Crystal & Space group & System & Theory & Remark & Result & expt. \\
\hline
trigonal PbSiP$_{2}$ & P3m1, trigonal & -1% biaxial strain parallel to (0001) & PBE+D3(BJ) & - & energy relative to the unstrained cell 2.240 meV/atom; mean in-plane stress, positive in tension -1.339 GPa & - \\
rhombohedral MgZn$_{5}$O$_{6}$ & R3, rhombohedral & - & PBEsol & - & lattice constant a 5.616 Å; lattice constant c 15.63 Å; density 5.219 g/cm³; mean distance to the nearest neighbour 1.971 Å; shortest distance from O to its first shell of neighbours 1.966 Å; longest distance from O to its first shell of neighbours 1.992 Å & - \\
rhombohedral ordered Sc$_{0.5}$In$_{0.5}$N & R$\bar{3}$m, rhombohedral & - & GW (G₀W₀@PBE) & - & calculated smallest direct gap 3.028 eV & - \\
jacutingaite (Pt$_{2}$HgSe$_{3}$) & - & - & r2SCAN & doubtful: it includes the strain energy of another functional's geometry & energy of formation -0.41 eV/atom & - \\
1T-PdTe$_{2}$ & - & -1% strain applied along the [1$\bar{1}$00] axis & MACE-MPA-0 (machine-learned potential) & without LO-TO splitting & top optical phonon 155 cm-1 & - \\
monoclinic GeCSi$_{6}$ & Cm, monoclinic & - & BLYP & doubtful: it includes the strain energy of another functional's geometry & energy of formation 0.20 eV/atom & - \\
trigonal Hf$_{2}$ZrSSe$_{5}$ & P3m1, trigonal & +1.6% biaxial strain parallel to (0001) & HSE06 & - & calculated band gap 1.05 eV & - \\
monoclinic As$_{3}$Sb & Pm, monoclinic & +0.8% strain applied along the [001] axis & PET-OMat-S (machine-learned potential) & - & volume 24.9 Å³/atom & - \\
orthorhombic Si$_{2}$SnGeO$_{8}$ & Cmm2, orthorhombic & - & PBEsol & - & lattice constant a 6.139 Å; lattice constant b 6.275 Å; lattice constant c 5.773 Å; density 5.607 g/cm³; mean distance to the nearest neighbour 1.819 Å & - \\
Rb2TaNbO6 & P4/mmm & - & r2SCAN & - & volume 13.2 Å³/atom & - \\
tetragonal AgLaNb$_{2}$O$_{7}$ & I$\bar{4}$m2, tetragonal & at 2.5 GPa & PET-MAD-S 1.6+D3(BJ) (machine-learned potential) & - & volume 14.1 Å³/atom & AgLaNb2O7 (I41/acd) at ambient pressure: volume = 14.63 Å³/atom (diffraction) \\
In2GaP3 & I-4m2 & -3% biaxial strain in the (001) plane & HSE06@PBE & - & calculated smallest direct gap 1.673 eV & - \\
monoclinic HfGe$_{2}$Si$_{3}$N$_{8}$ & Pm, monoclinic & -0.8% biaxial strain parallel to (100) & PBEsol & - & mean electron mass 0.42 m_e & - \\
Cu2ZnSnSe4 & I-42m & -3% uniaxial strain along [001] & PET-OMat-S (machine-learned potential) & - & energy relative to the unstrained cell 2.582 meV/atom; uniaxial stress, positive in tension -1.115 GPa & - \\
hexagonal Zr$_{2}$AgC & P6$_{3}$/mmc, hexagonal & - & PBEsol & - & volume 16.8 Å³/atom & - \\
monoclinic Li$_{2}$TaNbO$_{6}$ & C2, monoclinic & - & LDA & - & volume 11.4 Å³/atom & - \\
rhombohedral Sr$_{3}$Te$_{2}$O$_{9}$ & R$\bar{3}$c, rhombohedral & - & PET-MAD-S 1.6 (machine-learned potential) & - & elastic constant C11 163.2 GPa; elastic constant C12 68.33 GPa; elastic constant C13 33.55 GPa; elastic constant C33 109.8 GPa; elastic constant C44 -35.52 GPa & - \\
TiWAl2 & Cmmm & - & EAM (force field) & without LO-TO splitting & top optical phonon 296 cm-1 & - \\
wurtzite CdS & P6$_{3}$mc, hexagonal & - & HSE06@PBE & - & calculated band gap 2.13 eV & band gap = 2.42 eV (hexagonal) \\
trigonal Mg$_{2}$ZnO$_{3}$ & P$\bar{3}$m1, trigonal & -1.2% biaxial strain parallel to (0001) & LDA & - & hole mass (harmonic mean over directions) 1.051 m_e; energy relative to the unstrained cell 3.498 meV/atom; mean in-plane stress, positive in tension -5.034 GPa & - \\
MoSeTe & - & sheet, +2% biaxial strain in its plane & SevenNet-0 (machine-learned potential) & - & lowest optical phonon at the zone centre (negative if imaginary) 91.44 cm⁻¹ & - \\
TiZrS4 & P-3m1 & - & r2SCAN & - & calculated smallest direct gap 0.652 eV & - \\
rhombohedral ordered Sn$_{0.125}$Ge$_{0.875}$ & R3m, rhombohedral & +1.5% biaxial strain parallel to (0001) & MACE-MPA-0 (machine-learned potential) & - & energy relative to the unstrained cell 4.657 meV/atom; mean in-plane stress, positive in tension 1.920 GPa & - \\
monoclinic Ga$_{2}$GeSiO$_{7}$ & Cm, monoclinic & - & r2SCAN & - & volume 11.0 Å³/atom & - \\
InSb & P63mc & on the lattice of GaSb & WC & without LO-TO splitting & top optical phonon 230 cm-1 & unstrained InSb (zinc blende, F-43m): highest zone-centre phonon = 180 cm⁻¹ (Raman spectroscopy) \\
orthorhombic InGa$_{2}$Al$_{2}$P$_{5}$ & Imm2, orthorhombic & - & LDA & - & longest distance from Al to its first shell of neighbours 2.361 Å & - \\
In$_{6}$Se$_{5}$S & - & free-standing 2D crystal & PW91 & - & calculated smallest direct gap 1.801 eV & - \\
orthorhombic ordered Sn$_{0.5}$Ge$_{0.5}$ & Pmma, orthorhombic & +0.8% strain applied along the [100] axis & LAK & - & energy relative to the unstrained cell 0.490 meV/atom; uniaxial stress, positive in tension 0.623 GPa & - \\
orthorhombic Hf$_{2}$ZrSiO$_{8}$ & Amm2, orthorhombic & - & PBE & - & energy of formation -3.09 eV/atom & - \\
C & - & free-standing 2D crystal, in-plane ε$_{xx}$ = ε$_{yy}$ = -3% & rVV10 & - & work function 4.02 eV & - \\
Ni & - & +1.5% biaxial strain parallel to (001) & WC & - & density of states within about 0.2 eV of the Fermi level 1.729 states/eV per atom; mean Fermi velocity 2.769 10⁵ m/s; spin polarisation near the Fermi level -79.36 %; largest spin moment on one atom 0.688 μB & unstrained Ni (Fm-3m): ordered moment = 0.6 μB (for Ni, reduced to saturation at 0 K) \\
GeO & - & sheet & LDA & - & ionization energy 5.78 eV & - \\